Calculated properties

With GGA-PBEsol, we obtain for a neutral S vacancy defect in LiAg<sub>2</sub>SbS<sub>4</sub> [I-4] (cell size N<sub>atoms</sub> = 32) a calculated largest energy gap near the Fermi level of 0.630 eV and a calculated E<sub>LUMO</sub> − E<sub>HOMO</sub> of 0.630 eV.
With GGA-PBEsol, we obtain for CsB<sub>2</sub>TaO<sub>6</sub> [Pmn2<sub>1</sub>] a calculated largest energy gap near the Fermi level of 3.384 eV and a calculated E<sub>LUMO</sub> − E<sub>HOMO</sub> of 3.384 eV.
With HSE, we obtain for In replacing Sn in Sr<sub>4</sub>SnO<sub>6</sub> [R-3c] (1 in every 4 substituted) a calculated largest energy gap near the Fermi level of 4.059 eV, a calculated E<sub>LUMO</sub> − E<sub>HOMO</sub> of 0.350 eV, a total spin moment m<sub>s</sub> of the cell of 1 μB and a largest local magnetic moment (spin contribution) of 0.137 μB.
With mTASK, we obtain for Ba<sub>2</sub>MgB<sub>2</sub>O<sub>6</sub> [R-3m] a calculated largest energy gap near the Fermi level of 7.094 eV and a calculated E<sub>LUMO</sub> − E<sub>HOMO</sub> of 7.094 eV.
Calculations on In3Ga5P8 [Fmm2] with HSE yield a calculated largest energy gap near the Fermi level of 2.082 eV and a calculated E<sub>LUMO</sub> − E<sub>HOMO</sub> of 2.082 eV.
Calculations on Bi replacing Pt in a sheet of HfSnPtS<sub>6</sub> (1 in every 4 substituted) with HSE yield a calculated largest energy gap near the Fermi level of 1.244 eV and a largest local magnetic moment (spin contribution) of 0.105 μB.
With HSE06@PBE, we obtain for a neutral Se vacancy (site 1 of 4) in Cd3SSe2 [P3m1] (36-atom cell) a calculated largest energy gap near the Fermi level of 1.677 eV and a calculated E<sub>LUMO</sub> − E<sub>HOMO</sub> of 1.677 eV.
With mBJ, we obtain for α-SnF2 [C2/c] a calculated largest energy gap near the Fermi level of 4.172 eV and a calculated E<sub>LUMO</sub> − E<sub>HOMO</sub> of 4.172 eV.
Calculations on Sn substituting for Ge in Li2VGeO5 [P4/nmm] (1 in 4) with r²SCAN yield a calculated largest energy gap near the Fermi level of 1.804 eV and a calculated E<sub>LUMO</sub> − E<sub>HOMO</sub> of 1.113 eV.
With HSE, we obtain for Ga<sub>5</sub>AlAs<sub>2</sub>Sb<sub>4</sub> [Pm] a calculated largest energy gap near the Fermi level of 0.606 eV and a calculated E<sub>LUMO</sub> − E<sub>HOMO</sub> of 0.606 eV.
With r²SCAN, we obtain for Ni replacing Zn (site 2 of 2) in ordered Mg<sub>0.2</sub>Zn<sub>0.8</sub>O [Immm] (1 in every 20 substituted) a calculated largest energy gap near the Fermi level of 1.935 eV and a calculated E<sub>LUMO</sub> − E<sub>HOMO</sub> of 1.935 eV. Measurements on Mg0.2Zn0.8O (alloy, wurtzite, P63mc) find an optical gap of 3.75 eV (film, 300 K, nominal composition, Mg fraction 0.1725 by EDX, Tauc plot of absorption).
With HSE, we obtain for a neutral S-on-Se antisite (site 2 of 2) in Cd5S2Se3 [C2] (40-atom cell) a calculated largest energy gap near the Fermi level of 1.696 eV and a calculated E<sub>LUMO</sub> − E<sub>HOMO</sub> of 1.696 eV.
Calculations on K3SeO4F [I4/mcm] with DD-RSH-CAM yield a calculated largest energy gap near the Fermi level of 9.682 eV and a calculated E<sub>LUMO</sub> − E<sub>HOMO</sub> of 9.682 eV.
Calculations on Re replacing Si (site 1 of 5) in silicon carbide (SiC) [P3m1] (1 in every 20 substituted) with GGA-PBEsol (remark: doubtful: the moment doesn't fit the electron count, so bands are partly filled on this k-mesh) yield a calculated largest energy gap near the Fermi level of 0.977 eV and a calculated E<sub>LUMO</sub> − E<sub>HOMO</sub> of 0.000 eV. Measurements on SiC (4H, P63mc) find a band gap of 3.28 eV (p-type).
Calculations on KAgC2 [P4/mmm] with DD-r2SCANH yield a calculated largest energy gap near the Fermi level of 4.477 eV and a calculated E<sub>LUMO</sub> − E<sub>HOMO</sub> of 4.477 eV.
Calculations on Pb replacing Au (site 2 of 3) in ScAu<sub>3</sub>O<sub>6</sub> [P-1] (4.76% Pb-doped) with HISS (remark: doubtful) yield a calculated largest energy gap near the Fermi level of 1.584 eV.
With HSE, we obtain for Ba2LuBiO6 [Fm-3m] a calculated largest energy gap near the Fermi level of 3.433 eV and a calculated E<sub>LUMO</sub> − E<sub>HOMO</sub> of 3.433 eV.
Calculations on a neutral Li vacancy defect (site 2 of 2) in NaLi<sub>2</sub>BiBr<sub>6</sub> [R3] (cell size N<sub>atoms</sub> = 40) with HSE yield a calculated largest energy gap near the Fermi level of 4.157 eV and a calculated E<sub>LUMO</sub> − E<sub>HOMO</sub> of 0.000 eV.
Calculations on Y replacing Ti in TiGeSe<sub>6</sub> [P-1] (1 in every 4 substituted) with rVV10 yield a calculated largest energy gap near the Fermi level of 0.218 eV and a calculated E<sub>LUMO</sub> − E<sub>HOMO</sub> of 0.000 eV.
With r²SCAN, we obtain for Au substituting for Cd in CdZn3S2Se2 [Cm] (1 in 4) a calculated largest energy gap near the Fermi level of 1.637 eV and a calculated E<sub>LUMO</sub> − E<sub>HOMO</sub> of 0.000 eV.
With DSH, we obtain for Si substituting for P in LaH6P3O12 [P3] (1 in 9) (remark: doubtful) a calculated largest energy gap near the Fermi level of 4.742 eV.
Calculations on La<sub>2</sub>LuScO<sub>6</sub> [P-6m2] with DD-PBE0 yield a calculated largest energy gap near the Fermi level of 5.616 eV and a calculated E<sub>LUMO</sub> − E<sub>HOMO</sub> of 5.616 eV.
With TASK, we obtain for Sb replacing Si in K<sub>3</sub>SiTe<sub>3</sub> [C2/m] (1 in every 4 substituted) a calculated largest energy gap near the Fermi level of 1.319 eV and a calculated E<sub>LUMO</sub> − E<sub>HOMO</sub> of 0.000 eV.
Calculations on HgZn6S5Se2 [Cm] with HSE yield a calculated largest energy gap near the Fermi level of 1.228 eV and a calculated E<sub>LUMO</sub> − E<sub>HOMO</sub> of 1.228 eV.
With r2SCAN+D3(BJ), we obtain for Sr replacing Lu in scheelite-type lutetium orthovanadate [I4<sub>1</sub>/a] (1 in every 4 substituted) a calculated largest energy gap near the Fermi level of 2.891 eV and a calculated E<sub>LUMO</sub> − E<sub>HOMO</sub> of 0.000 eV. Experiment gives undoped LuVO4 (I41/amd) a band gap of 3.8 eV (single crystal).
With B3PW91, we obtain for MgAg<sub>2</sub>SiSSe<sub>3</sub> [Cm] a calculated largest energy gap near the Fermi level of 2.221 eV and a calculated E<sub>LUMO</sub> − E<sub>HOMO</sub> of 2.221 eV.
Calculations on lead tetroxide (Pb<sub>3</sub>O<sub>4</sub>) [P4<sub>2</sub>/mbc] with r2SCAN+rVV10 yield a calculated largest energy gap near the Fermi level of 1.514 eV and a calculated E<sub>LUMO</sub> − E<sub>HOMO</sub> of 1.514 eV. Experimentally, it has a band gap of 2.1 eV (n-type).
With HSE, we obtain for a neutral Ba-on-Rb antisite in RbBaHgBi [F-43m] (32-atom cell) a calculated largest energy gap near the Fermi level of 0.846 eV and a calculated E<sub>LUMO</sub> − E<sub>HOMO</sub> of 0.000 eV.
Calculations on orthorhombic mercury oxide with r2SCAN+D3(BJ) yield a calculated largest energy gap near the Fermi level of 1.573 eV and a calculated E<sub>LUMO</sub> − E<sub>HOMO</sub> of 1.573 eV. In experiments on it, the band gap is 2.2 eV (at an unstated temperature).
Calculations on Bi replacing Zn in Mg<sub>2</sub>ZnS<sub>2</sub>Se [Cmc2<sub>1</sub>] (1 in every 8 substituted) with HISS yield a calculated largest energy gap near the Fermi level of 1.575 eV, a calculated E<sub>LUMO</sub> − E<sub>HOMO</sub> of 1.379 eV, a total spin moment m<sub>s</sub> of the cell of 1 μB and a largest local magnetic moment (spin contribution) of 0.326 μB.
With DFT-LDA, we obtain for Ga<sub>6</sub>P<sub>5</sub>Sb [Cm] a calculated largest energy gap near the Fermi level of 0.437 eV and a calculated E<sub>LUMO</sub> − E<sub>HOMO</sub> of 0.437 eV.
Calculations on Al replacing In in InGeTe [R-3m] (1 in every 8 substituted) with HSE06+D3(BJ) yield a calculated largest energy gap near the Fermi level of 0.347 eV and a calculated E<sub>LUMO</sub> − E<sub>HOMO</sub> of 0.347 eV.